DFT (PBE) gives Al2 O6 Sc1 Y1 (#164) a hole effective mass m_h* harmonically averaged over directions of 1.188 m₀.
DFT (PBEsol) gives NaCO2 (P21/c) (+0.5% uniaxial strain along [010]) a calculated smallest valence-to-conduction band gap at the same k-point of 3.369 eV.
DFT (PBEsol) gives S1 Se2 Te2 Zn5 (#44) (uniaxial [100] strain of -1.6%) a cell volume per atom of 23.7 A^3/atom.
optB88-vdW gives cubic lead zirconate (#221) a calculated electronic band gap of 2.27 eV.
revTPSS predicts that Co1 Cu1 (#194) has a calculated electronic band gap of 0.00 eV.
GW (G₀W₀@PBE) gives lead bromide (#136) a calculated electronic band gap of 3.63 eV. Measurements on PbBr2 (Pnma) find an optical gap of 3.97 eV (8 K, polarized reflectance).
r2SCAN meta-GGA predicts that Ga1 O6 Ta1 Ti1 (#102) has a cell volume per atom of 10.8 A^3/atom.
DFT (PBE) gives As1 Cl1 Ga1 Li1 (#24) (at 1.5 GPa) a calculated electronic band gap of 1.13 eV.
DFT (PBE) predicts that Ga1 In2 P1 Sb2 (#156) has a cell volume per atom of 30.9 A^3/atom.
DFT (PBEsol) predicts that Co2 Hf1 Sc1 (#225) has a density of states within about 0.4 eV of the Fermi energy of 0.673 states/eV per atom, a spin polarization near the Fermi level of 9.51 % and a maximum local spin moment of 0.541 Bohr magnetons.
DFT (PBE) predicts that ordered Al0.25Ga0.75N (#6) has an average distance from the Al site to its 4 nearest neighbors of 1.913 angstrom.
HSE06@PBE predicts that cesium germanium chloride (#160) has a calculated electronic band gap of 1.85 eV.
DFT (PBE) gives Nb1 S4 Se2 W2 (#8) an electronic density of states at the Fermi level N(E_F) of 0.364 states/eV per atom.
DFT-LDA predicts that TiSn3S4Se4 (C2/m) (+3% biaxial strain in the (010) plane) has a cell volume per atom of 24.1 A^3/atom.
HSE06 hybrid DFT predicts that Hg3Zn5Se8 (Pm) (+2% biaxial strain in the (001) plane) has a calculated smallest valence-to-conduction band gap at the same k-point of 0.879 eV.
DFT (PBE) predicts that ZnPbPSb (I212121) has a cell volume per atom of 29.1 A^3/atom.
r2SCAN meta-GGA predicts that HgZnSe2 (P3m1) (-0.8% biaxial strain in the (0001) plane) has a perpendicular strain ε_⊥ along the (0001) normal of 0.611 %.
DFT (PBEsol) gives Pb1 Te5 Zn4 (#160) a formation energy from the elements of -0.32 eV/atom.
DFT-LDA gives Ga1 Li5 N2 Te1 (#123) (remark: without LO-TO splitting) a maximum zone-center phonon frequency (no LO-TO splitting) of 827 cm⁻¹.
HSE06@PBE gives Ba1 Cl2 F2 Sr1 (#74) (uniaxial [010] strain of -0.5%) a calculated electronic band gap of 7.09 eV.
DFT (PBE) gives rocksalt yttrium bismuthide (remark: without LO-TO splitting) a maximum zone-center phonon frequency (no LO-TO splitting) of 138 cm⁻¹.
PET-OMat-S (machine-learned potential) gives Al1 Ga1 In1 Sb3 (#44) (under biaxial strain of +2% in the (100) plane) a cell volume per atom of 33.1 A^3/atom.
r2SCAN+D3(BJ) predicts that Cl1 Hg1 N1 Zn1 (#156) (remark: doubtful: it includes the strain energy of another functional's geometry) has a formation energy from the elements of 0.06 eV/atom.
PBE0 predicts that zincblende zinc telluride (uniaxial [001] strain of +1.6%) has a calculated smallest valence-to-conduction band gap at the same k-point of 2.437 eV. Experimentally, unstrained ZnTe (F-43m) has a band gap of 2.26 eV (bulk).